With r2SCAN+rVV10, we obtain for Cs₄Y₃NpSe₈ (R3̄m, rhombohedral) an effective valence band density of states (300 K) of 4.7e+19 cm⁻³, an energy offset ΔE to the next same-spin valence band of 0.00 eV and an absolute VBM↑–VBM↓ separation of 1.32 eV. Calculations on YScCS (R3m, rhombohedral) with DFT (r2SCAN) yield an occupation n_4d per Y atom of 1.9, an occupation n_3d per Sc atom of 1.6, an occupation n_2p per C atom of 3.5, a C 2p-band center vs. EF (occupied states) of -1.24 eV, an occupation n_3p per S atom of 4.8 and a S 3p-band center vs. EF (occupied states) of -3.74 eV. With hybrid DFT (HSE06), we obtain for Ba₂CaNpS₆ (P2₁/c, monoclinic) a calculated energy gap of 1.67 eV. With DFT (r2SCAN), we obtain for TmNiP (P6₃/mmc, hexagonal) an unscreened free-carrier plasma energy ħω_p of 3.77 eV, a smallest principal Drude plasma energy ħω_p of 3.45 eV, a position of the lowest plasmon resonance of 17.90 eV, a plasmonic figure of merit −ε′/ε″ at 633 nm of 0.04, a total solar absorptance of an opaque surface of 54 % and a light transmittance τv of a 10 nm layer of 39 %. Calculations on Sc₄Ge₂O (I4/mmm, tetragonal) with DFT (r2SCAN) yield an ε1 at 633 nm of 7.9 and an ε2 at 633 nm of 14. With DFT (r2SCAN), we obtain for Pt₆CuGa (Fm3̄m, cubic) a C_abs/V of a small sphere in water (400–700 nm) of 13 μm²/μm³ and a C_abs/V of a small sphere in water (700–1350 nm) of 3.4 μm²/μm³. Calculations on tantalum monohydride (Cccm, orthorhombic) with DFT (r2SCAN) yield an unscreened free-carrier plasma energy ħω_p of 5.83 eV, a smallest principal Drude plasma energy ħω_p of 5.28 eV, a position of the lowest plasmon resonance of 22.47 eV, a plasmonic figure of merit −ε′/ε″ at 633 nm of 0.04, a total solar absorptance of an opaque surface of 40 % and a light transmittance τv of a 10 nm layer of 25 %. With r2SCAN+rVV10, we obtain for K₃LiCe₃S₈ (R3̄m, rhombohedral) a mh* (ab plane) of 2.0 m0 and an effective mass of holes in the c direction of 4.6 m0. With r2SCAN+rVV10, we obtain for Tl₄GeS₄ (Cc, monoclinic) an enthalpy of formation of -0.50 eV/atom. With DFT (r2SCAN), we obtain for Mg₄RhGa (C2/c, monoclinic) a g(EF) of 0.39 per eV per atom. With DFT (r2SCAN), we obtain for YNiRuP2 (I-4m2) a mean Bader atomic volume of yttrium of 14.0 Å3, a mean Bader atomic volume of nickel of 11.5 Å3, a mean Bader atomic volume of ruthenium of 16.1 Å3 and a mean Bader atomic volume of phosphorus of 16.1 Å3. With DFT (r2SCAN), we obtain for SrRhIrP₂ (I4̄m2, tetragonal) an ε1 at 633 nm of 2.4 and an ε2 at 633 nm of 11. With DFT (r2SCAN), we obtain for Rb₂K₃TeO₆ (C2/m, monoclinic) a mean Bader atomic volume of rubidium of 25.4 Å3, a mean Bader atomic volume of potassium of 21.2 Å3, a mean Bader atomic volume of tellurium of 8.8 Å3 and a mean Bader atomic volume of oxygen of 17.0 Å3. Calculations on CaLaPd₂P₂ (P6₃/mmc, hexagonal) with DFT (r2SCAN) yield a N_3d(EF) of Ca in states/(eV·Ca atom) of 0.11, a N_5d(EF) of La in states/(eV·La atom) of 0.19, a N_4f(EF) of La in states/(eV·La atom) of 0.041, a N_4d(EF) of Pd in states/(eV·Pd atom) of 0.20 and a N_3p(EF) of P in states/(eV·P atom) of 0.27. With r2SCAN+rVV10, we obtain for Sr₂(CN₂)I₂ (C2/m, monoclinic) an elastic tensor component C46 of 1.6 GPa. Calculations on ZnSc₂S₄ (Pnma, orthorhombic) with hybrid DFT (HSE06) yield a calculated energy gap of 2.69 eV. Measurements on ZnSc2S4 (Fd-3m) find a band gap of 2.07 eV (powder, diffuse reflectance). Calculations on MgPd₂Si (Cmcm, orthorhombic) with DFT (r2SCAN) yield an average volume per atom of 15.3 Å3/atom. With DFT (r2SCAN), we obtain for Mg2Cu4Al3 (Cmce) an unscreened free-carrier plasma energy ħω_p of 5.76 eV, a smallest principal Drude plasma energy ħω_p of 5.02 eV, a position of the lowest plasmon resonance of 14.11 eV, a plasmonic figure of merit −ε′/ε″ at 633 nm of 0.84, a total solar absorptance of an opaque surface of 26 % and a light transmittance τv of a 10 nm layer of 26 %. With r2SCAN+rVV10, we obtain for Ba₅Bi₂ (C2/c, monoclinic) an elastic tensor component C44 of 14.0 GPa, an elastic tensor component C55 of 15.2 GPa, an elastic tensor component C66 of 5.4 GPa, an elastic tensor component C15 of 0.5 GPa, an elastic tensor component C25 of -1.5 GPa and an elastic tensor component C35 of 1.3 GPa. With r2SCAN+U, we obtain for KCu2H3S2O10 (C2/m) a distance to the convex hull of 0.0 meV atom⁻¹ and a ρ_calc of 3.44 g/cm³. With r2SCAN+U, we obtain for CaNiP2O7 (P21/c) a shortest P–O distance of 1.51 Å, a shortest Ni–O distance of 2.03 Å and a shortest Ca–O distance of 2.29 Å. Calculations on Hf2V2Rh (I4/mmm) with DFT (r2SCAN) yield a V spin moment magnitude (with SOC) of 1.36 μB. With DFT (r2SCAN), we obtain for Ag₂MnSiS₄ (I4̄2m, tetragonal) a shortest Si–S distance of 2.14 Å, a shortest Mn–S distance of 2.44 Å and a shortest Ag–S distance of 2.54 Å. Calculations on AlRhO₂ (P6₃/mmc, hexagonal) with DFT (r2SCAN) yield an interband part of Im ε(ω) at a photon energy of 0.5 eV of 19, an interband part of Im ε(ω) at a photon energy of 0.75 eV of 11, an interband part of Im ε(ω) at a photon energy of 1 eV of 5.0, an interband part of Im ε(ω) at a photon energy of 1.25 eV of 3.0, an interband part of Im ε(ω) at a photon energy of 1.5 eV of 2.4 and an interband part of Im ε(ω) at a photon energy of 2 eV of 2.3. With DFT (r2SCAN), we obtain for V₅WMo₆ (Immm, orthorhombic) an ε1 at 633 nm of -1.3 and an ε2 at 633 nm of 27. With DFT (r2SCAN), we obtain for La₅YGa₆ (Cmmm, orthorhombic) a C_abs/V of a small sphere in water (400–700 nm) of 15 μm²/μm³ and a C_abs/V of a small sphere in water (700–1350 nm) of 3.2 μm²/μm³. Calculations on BOS (P1) with r2SCAN+rVV10 yield an occupation n_2p per B atom of 1.3, a centre of gravity of the occupied B 2p states with respect to the top of the valence band of -6.63 eV, an occupation n_2p per O atom of 4.7, a centre of gravity of the occupied O 2p states with respect to the top of the valence band of -6.10 eV, an occupation n_3p per S atom of 4.0 and a centre of gravity of the occupied S 3p states with respect to the top of the valence band of -3.57 eV. Calculations on BaSr2GaO4F (I4/mcm) with DFT (r2SCAN) yield an occupation n_5p per Ba atom of 5.9, a centre of gravity of the occupied Ba 5p states with respect to the top of the valence band of -10.70 eV, an occupation n_4s per Ga atom of 0.5, a centre of gravity of the occupied Ga 4s states with respect to the top of the valence band of -4.63 eV, an occupation n_4p per Ga atom of 0.8 and a centre of gravity of the occupied Ga 4p states with respect to the top of the valence band of -2.41 eV. Calculations on Ba₂Pt₃AuGe₄ (P4̄m2, tetragonal) with DFT (r2SCAN) yield a CIELAB lightness of 81, a CIELAB a* of 0.00, a CIELAB b* of 10 and a chroma (C*ab) of 10. Calculations on C₄H₂₀FO₄P (I4₁/a, tetragonal) with hybrid DFT (HSE06) yield a calculated smallest direct gap of 7.99 eV and a calculated band gap in the presence of spin-orbit coupling of 7.99 eV. Calculations on Ba₂V₃O₈(OH) (P2₁/m, monoclinic) with r2SCAN+U yield an occupation n_5p per Ba atom of 5.9, a centre of gravity of the occupied Ba 5p states with respect to the top of the valence band of -11.44 eV, an occupation n_3d per V atom of 3.0, a centre of gravity of the occupied V 3d states with respect to the top of the valence band of -3.80 eV, an occupation n_2p per O atom of 5.0 and a centre of gravity of the occupied O 2p states with respect to the top of the valence band of -3.51 eV. With DFT (r2SCAN), we obtain for MgRh2In (P4/mmm) a reflectance at a wavelength of 450 nm of 53 %, a reflectance at a wavelength of 550 nm of 55 %, a reflectance at a wavelength of 633 nm of 54 % and a reflectance at a wavelength of 650 nm of 54 %.